DFT results

Crystal & Space group & System & Theory & Remark & Result & lab value \\
\hline
Cr & Im-3m & - & RPBE & doubtful & average DOS within approximately ±0.2 eV of the Fermi level 0.696 states/eV per atom; mean Fermi velocity ⟨v$_F$⟩ 5.164 10⁵ m/s & - \\
tetragonal HfO$_2$ (100) & - & thickness t = 12.6 Å & HSE06@PBE & - & E$_{vac}$ − E$_{CBM}$ 1.47 eV & HfO2 (phase not stated): electron affinity 2.7 eV \\
ordered Sn$_{0.25}$Si$_{0.75}$ & #187 & In$_\text{Si}$ (next to 4 Si), 1 out of 24 & r²SCAN & doubtful: the k-mesh, or the interpolation on it, may be too coarse & average DOS within approximately ±0.4 eV of the Fermi level 0.088 states/eV per atom & - \\
ilmenite-type TiZnO$_3$ & - & V$_\text{Ti}^{0}$, cell size N$_{atoms}$ = 40 & GGA-PBEsol & - & average outward relaxation of the first-neighbor shell around the defect 0.229 Å; maximum change in position of a host atom 0.305 Å & - \\
CsNiCl3-type CdCsBr$_3$ (10-10) & - & thickness t = 6.6 Å & GGA-PBEsol & - & surface energy 0.08 J/m^2 & - \\
In$_3$P$_2$As & #156 & V$_\text{In}^{0}$ (next to 4 P), relative to the pure elements, supercell of 24 atoms & GGA-PBEsol & doubtful & ΔE$_f$ 3.93 eV & - \\
orthorhombic PtSi & Pnma & (010) surface, 3.6 Å film & GGA-PBE & - & average DOS within approximately ±0.2 eV of the Fermi level 0.603 states/eV per atom & - \\
ZnCuO$_2$ & #115 & - & r²SCAN & - & average DOS within approximately ±0.4 eV of the Fermi level 0.475 states/eV per atom; spin polarisation of the electronic states near the Fermi level -82.25 %; maximum local spin moment 0.616 μB & - \\
ZnCo$_5$O$_8$ & #216 & - & MACE-MPA-0 (machine-learned potential) & - & isotropic Poisson ratio (VRH) 0.328; speed of sound (longitudinal, polycrystalline) 6.347 km/s; aggregate shear-wave velocity V$_S$ 3.209 km/s; Debye characteristic temperature from elastic data 496.9 K & - \\
Sn$_2$SbBr (11-20) & #187 & thickness t = 6.4 Å & GGA-PBEsol & - & mean NN distance 2.938 Å; height difference between the highest and lowest nuclei in the film 4.527 Å; minimum distance between any two atoms 2.885 Å & - \\
NbZrC$_2$ (10-10) & #166 & thickness t = 5.6 Å & PET-MAD-S 1.6 (machine-learned potential) & - & surface energy 3.50 J/m^2 & - \\
BaSi (100) & #63 & thickness t = 9.9 Å & PET-OMAD-S (machine-learned potential) & - & surface energy 0.64 J/m^2 & - \\
CuPdGe$_4$ & #166 & - & PET-OMat-S (machine-learned potential) & - & mean atomic volume 18.0 Å³/atom & - \\
ordered Sn$_{0.75}$Ge$_{0.25}$I$_2$ & #166 & - & DFT-LDA & - & calculated band-gap energy 1.53 eV & - \\
boron subarsenide (B$_6$As) & - & Te$_\text{As}$, 1 out of 4 & DFT-LDA & doubtful & net spin magnetization integrated over the cell 0.200 μB; maximum local spin moment 0.064 μB & - \\
In$_4$AuPt (11-20) & #166 & thickness t = 4.6 Å & r²SCAN & - & average DOS within approximately ±0.2 eV of the Fermi level 0.510 states/eV per atom & - \\
CdHgTe2 & Pmc21 & (110) surface, 4.0 Å film & PBEsol+D3(BJ) & - & E$_{vac}$ − E$_{CBM}$ 3.75 eV & - \\
SnTiSe$_4$ (110) & #74 & thickness t = 5.2 Å & GGA-PBE & - & E$_{vac}$ − E$_{CBM}$ 5.09 eV & - \\
Zr2S2SeTe & - & neutral Te-on-Se antisite in a sheet, 36-atom cell, from the pure elements & GGA-PBE & - & ΔE$_f$ 0.70 eV & - \\
ZrO$_2$ & - & (100)-oriented slab, thickness of about 9 Å, with substitution of the outermost Zr by Ti & GGA-PBE & - & E$_{vac}$ − E$_{CBM}$ 4.35 eV & - \\
NbAlMg$_2$O$_6$ & #146 & - & SevenNet-0 (machine-learned potential) & - & C44 62.72 GPa & - \\
Co & Fd-3m & (111) surface, 9.4 Å film & GGA-PBEsol & - & calculated band-gap energy 0.00 eV & bulk Co (P63/mmc): band gap 0 eV (a metal, no gap) \\
ZnAg3 & Cmmm & neutral Zn-on-Ag antisite (next to 10 Ag and 2 Zn), 32-atom cell & GGA-PBE & - & average DOS within approximately ±0.4 eV of the Fermi level 0.267 states/eV per atom & - \\
Si$_3$Ge$_2$Sn (010) & #44 & H-capped slab of thickness 8.1 Å & GGA-PBE & - & E$_{vac}$ − E$_{CBM}$ 3.32 eV & - \\
fluorite-type Al$_2$Pt & - & Ge$_\text{Al}$, 1 out of 16 & r²SCAN & - & average DOS within approximately ±0.4 eV of the Fermi level 0.366 states/eV per atom & - \\
InSbSe$_3$ & - & V$_\text{Se}^{0}$ (next to 4 In and 2 Sb) in a sheet, relative to the pure elements, supercell of 20 atoms & DFT-LDA & doubtful: it includes the strain energy of another functional's geometry & ΔE$_f$ 1.64 eV & - \\
Al$_4$CuIr (100) & #97 & thickness t = 9.0 Å & GGA-PBEsol & - & average DOS within approximately ±0.2 eV of the Fermi level 0.409 states/eV per atom & - \\
Ge4S2SeTe & - & sheet & PBE+rVV10L & doubtful & E$_{vac}$ − E$_{CBM}$ 3.34 eV & - \\
ordered LiGa$_{0.5}$Al$_{0.5}$O$_2$ & #12 & - & r²SCAN & - & hole effective mass m$_h$* harmonically averaged over directions 1.176 mₑ & - \\
TaWGe$_2$Si$_2$ & #22 & - & r2SCAN+rVV10 & - & calculated band-gap energy 0.00 eV & - \\
Cd4HgSe5 & Imm2 & - & r²SCAN & - & effective mass of electrons 0.06 mₑ & - \\
rhombohedral LaGaO$_3$ & - & - & r²SCAN & - & mean atomic volume 11.8 Å³/atom & volume 11.91 Å³/atom (diffraction) \\